First-principles data

Formula, Symmetry, Case, Theory, Remark, Result, lab value
SnBr2 (tin(II) bromide), Pnma, "(001) plane strained biaxially by -3.6%, remaining dimensions unchanged", LDA, -, calculated smallest direct gap 2.225 eV, unstrained SnBr2 (Pnma): band gap = 3.4 eV
MgZnO2, P3m1, P3m1 order with 50% unlike pairs, SevenNet-0 (machine-learned potential), -, energy relative to the P3m1 order with 17% unlike pairs -5.806 meV/atom, -
InGaAsSb, Pm, -, r2SCAN, -, volume 28.8 Å³ per atom, -
ordered Hf0.5Zr0.5O2, R-3m, external pressure of 2 GPa, RPBE, -, calculated band gap 3.54 eV, -
Li4SrSe2Cl2, P4/mmm, -, PBEsol, -, density 2.722 g/cm³; mean distance to the nearest neighbour 2.565 Å; lattice constant a 4.355 Å; lattice constant c 11.07 Å; mean distance from the Cl site to its first shell of neighbours 2.824 Å, -
SrGa2 (strontium digallide), P6/mmm, under uniaxial strain of +0.8% in the [1-100] direction, r2SCAN, -, volume 26.0 Å³ per atom, -
YLuAl2O6, P-3m1, -, MACE-MPA-0 (machine-learned potential), -, elastic constant C44 138.6 GPa; Poisson's ratio (Hill average) 0.288; longitudinal speed of sound in a polycrystal 6.973 km/s; transverse speed of sound in a polycrystal 3.803 km/s; elastic Debye temperature 555.9 K, -
RbPb2PBr2, P-6m2, +2% biaxial strain in the (0001) plane, RPBE, -, lowest optical phonon at the zone centre (negative if imaginary) 22.07 cm⁻¹, -
half-Heusler niobium iron antimonide, -, -, PBEsol, -, mean electron effective mass 0.30 electron masses, -
Pb2ZrTiO6 (PZT 50/50), R3m, (0001) in-plane biaxial strain of +1.6%, PBEsol, -, "hole mass (harmonic mean over directions) 0.628 m_e; energy relative to the unstrained cell 5.617 meV/atom; mean in-plane stress, positive in tension 4.425 GPa", -
ordered Al0.75In0.25N, P-43m, external pressure of 1.5 GPa, PET-MAD-S 1.6 (machine-learned potential), -, lowest optical phonon at the zone centre (negative if imaginary) 207.0 cm⁻¹, -
CsCl-type zirconium cobalt, -, -, PBE, -, net magnetic moment 0.47 μB per atom, -
SrHCl (strontium hydride chloride), P6_3/mmc, -, PW91, -, mean electron effective mass 0.62 electron masses, -
Zr4CN3, R-3m, -0.75% biaxial strain in the (10-10) plane, PBEsol, -, lattice constant c 31.49 Å; density 7.298 g/cm³; mean distance to the nearest neighbour 2.273 Å; shortest distance from C to its first shell of neighbours 2.281 Å; longest distance from C to its first shell of neighbours 2.290 Å; strain normal to the (10-10) plane 0.518 %, -
PbFe2TiO6, R3, -, SevenNet-l3i5 (machine-learned potential), -, shear modulus (Hill average) 46.60 GPa; Young's modulus (Hill average) 125.2 GPa; elastic constant C11 233.9 GPa; elastic constant C12 122.3 GPa; elastic constant C13 80.20 GPa; elastic constant C33 187.1 GPa, -
LiBaAs, P-6m2, -, PBE, -, lowest optical phonon at the zone centre (negative if imaginary) 76.10 cm⁻¹, -
ilmenite-type lithium niobate, R-3, -, PBEsol, -, density 4.456 g/cm³; mean distance to the nearest neighbour 1.936 Å; lattice constant a 5.193 Å; lattice constant c 14.16 Å; shortest distance from Nb to another atom 1.887 Å, "a = 5.212, c = 14.356 Å (powder, Powder X-ray Rietveld refinement); LiNbO3 (trigonal 3m, R3c): density = 4.64 g/cm³ (single crystal)"
c-silicon, -, external pressure of 1.5 GPa, r2SCAN+rVV10, -, shear modulus (Hill average) 68.78 GPa; Young's modulus (Hill average) 169.5 GPa; elastic constant C11 175.4 GPa; elastic constant C12 70.58 GPa; elastic constant C44 82.49 GPa, "Si (Fd-3m) at ambient pressure: shear modulus = 67 GPa (polycrystal, 298 K), Young's modulus = 170 GPa, C12 = 64 GPa (single crystal, 300 K), C44 = 79.62 GPa (single crystal, 300 K); Si (diamond, Fd-3m) at ambient pressure: C11 = 166 GPa (ultrasonic wave propagation)"
Li2TaNbO6, R3, under uniaxial strain of +3% in the [1-100] direction, PET-OMAD-S+D3(BJ) (machine-learned potential), -, volume 10.4 Å³ per atom, -
W2MoSi6, C222, -, PET-OMAD-S (machine-learned potential), -, lowest optical phonon at the zone centre (negative if imaginary) 146.2 cm⁻¹, -
AlSiGeTaO8, I-4m2, -, r2SCAN, -, lattice constant a 6.256 Å; lattice constant c 6.168 Å; density 6.006 g/cm³; mean distance to the nearest neighbour 1.727 Å; shortest distance from Ge to its first shell of neighbours 1.757 Å; longest distance from Ge to its first shell of neighbours 1.757 Å, -
In2Ag3Bi2, C2/m, same cell size and shape as In2Ag3Sn2, r2SCAN, -, density of states within about 0.2 eV of the Fermi level 0.334 states/eV per atom, -
MgPbSe2, R-3m, -, LDA, without LO-TO splitting, highest zone-center phonon frequency 233 cm⁻¹, -
CTi2O6, C2, -, revPBE, -, hole mass (harmonic mean over directions) 3.506 m_e, -